Simulation summary

When Cl6 Na1 Rb1 Te1 in P312 is calculated with r2SCAN+rVV10, the closest Te–Cl contact distance is 2.56 Å, the closest Na–Cl contact distance is 2.76 Å and the closest Rb–Cl contact distance is 3.23 Å. We ran r2SCAN+rVV10 shifted to the HSE06 gap on C$_{4}$H$_{5}$N$_{2}$O$_{3}$P in P2$_{1}$/c and found that its refractive index in the long-wavelength limit is 1.68, its optical dielectric constant is 2.82, its refractive index at 589 nm is 1.71, its long-wavelength refractive-index anisotropy is 0.285, its double refraction for 589 nm light is 0.316 and its constringence is 32. We ran r²SCAN on In2 K1 Pb2 Rb1 in P4mm and found that its 5s-projected local density of states at the Fermi level per eV per indium atom is 0.074, its 5p-projected local density of states at the Fermi level per eV per indium atom is 0.12, its 6s-projected local density of states at the Fermi level per eV per lead atom is 0.012 and its 6p-projected local density of states at the Fermi level per eV per lead atom is 0.37. When NaCrPo2 in P-3m1 is calculated with r2SCAN+rVV10, the closest Cr–Po contact distance is 2.86 Å and the closest Na–Po contact distance is 3.27 Å. When S1 Te2 Y6 in C2/m is calculated with r2SCAN+rVV10, the average Bader charge of Y is 0.92 e, the average Bader charge of Te is -1.81 e and the average Bader charge of S is -1.89 e. We ran r²SCAN on La2Ag in I4/mmm and found that its shear modulus of elasticity is 19.6 GPa, its Young's modulus is 49.9 GPa, its Poisson's ratio (μ) is 0.27, its calculated density is 6.77 g cm⁻³, its bulk modulus (K) is 36.8 GPa and its universal anisotropy factor A$_{U}$ is 0.29. We ran r²SCAN on C3 Mn1 N3 Na1 in R-3 and found that its electric field gradient V$_{zz}$ at N is -5.69 ×10²¹ V/m², its EFG asymmetry parameter η at the N site is 0.24, its abs(C$_{Q}$) for N is 2.81 MHz and its max. NQR freq. (N) is 2.28 MHz. When CuPdSe4 in P2/c is calculated with r²SCAN, the bare Drude plasma energy is 2.76 eV, the minimum principal-axis bare plasma energy ħω_p,min is 2.61 eV, the lowest plasmon energy is 19.02 eV, the solar absorptance of an opaque sample is 52 %, the T$_{vis}$ of a 10 nm film is 25 % and the width of the photon-energy range with hyperbolic dispersion is 0.00 eV. When Ag3 Mg1 Zn2 in Cmmm is calculated with r²SCAN (remark: metallic, and in good metals electrons carry most of the heat), the bulk-to-shear modulus ratio is 2.96, the longitudinal wave speed c$_{L}$ is 4.04 km s⁻¹, the speed of sound (transverse waves) is 1.95 km s⁻¹, the average sound speed v$_{avg}$ is 2.19 km s⁻¹, the T$_{Debye}$ is 258 K and the κ$_{min}$ is 0.69 W/m-K. We ran r²SCAN on B1 Fe1 W1 in P-62m and found that its density of states at the Fermi energy including spin-orbit interaction is 0.35 per eV per atom and its SOC-corrected cohesive energy is 6.40 eV atom⁻¹. When Sc3Zn2In4 in C2/m is calculated with r²SCAN, the formation energy is -0.4 eV atom⁻¹. We ran r²SCAN on Pd3 Pt1 Se4 in P4$_{2}$/m and found that its elastic stiffness constant C$_{16}$ is -12.2 GPa. When Co1 Mg14 O16 Zn1 in Pmmm is calculated with r2SCAN+U, the shear modulus of elasticity is 127 GPa, the Young's modulus is 304 GPa, the Poisson's ratio (μ) is 0.20, the calculated density is 4.00 g cm⁻³, the bulk modulus (K) is 170 GPa and the universal anisotropy factor A$_{U}$ is 0.16. When Al1 Fe1 Hf2 in P4/mmm is calculated with r²SCAN, the average Bader charge of Hf is 1.03 e, the average Bader charge of Fe is -1.20 e and the average Bader charge of Al is -0.87 e. When Ba4 Ga1 Mg3 in P4/mmm is calculated with r²SCAN, the formation energy is -0.1 eV atom⁻¹. When α-yttrium pyrosilicate in P-1 is calculated with r²SCAN, the effective mass of holes at 8° to the ac-plane normal is 8.4 m_e and the valence-band hole effective mass at an angle of 7° to a is 30 m_e. When Ag8Au3 in C2/m is calculated with r²SCAN (remark: metallic, and in good metals electrons carry most of the heat), the bulk-to-shear modulus ratio is 3.84, the longitudinal wave speed c$_{L}$ is 3.51 km s⁻¹, the speed of sound (transverse waves) is 1.54 km s⁻¹, the average sound speed v$_{avg}$ is 1.74 km s⁻¹, the T$_{Debye}$ is 201 K and the κ$_{min}$ is 0.55 W/m-K. When B1 Ge2 Ni6 in P-62m is calculated with r²SCAN, the bulk modulus B is 209 GPa. We ran r2SCAN+rVV10 on Br5 Cs1 Li1 Y1 in C2/c and found that its m$_{e}$* (3° from [001]) is 0.69 m_e, its electron eff. mass (3° off the (100) normal) is 6.0 m_e and its electron effective mass along the b axis is 16 m_e. We ran r²SCAN on tin dioxide (SnO$_{2}$) in Pbcn and found that its avg. Bader vol. (Sn) is 9.9 Å³ and its avg. Bader vol. (O) is 13.1 Å³. When C2 Sc3 in R-3m is calculated with r2SCAN+rVV10, the average Bader charge of Sc is 1.50 e and the average Bader charge of C is -2.24 e. We ran r2SCAN+rVV10 on Sr2InBi4 in P-4m2 and found that its avg. Bader vol. (Sr) is 21.2 Å³, its avg. Bader vol. (In) is 28.7 Å³ and its avg. Bader vol. (Bi) is 43.0 Å³. We ran HSE06 on nickel molybdate (NiMoO$_{4}$) in P2$_{1}$/c and found that its largest magnitude of the magnetisation integrated over one Ni-centred atomic sphere is 1.72 Bohr magnetons. In experiments on NiMoO4 (C2/m), the ordered moment is 1.45 μB (for Ni, 1.5 K, neutron powder diffraction). We ran r²SCAN on Mo2 Nb3 Ti2 in C2/m and found that its elastic stiffness constant C$_{46}$ is -6.6 GPa.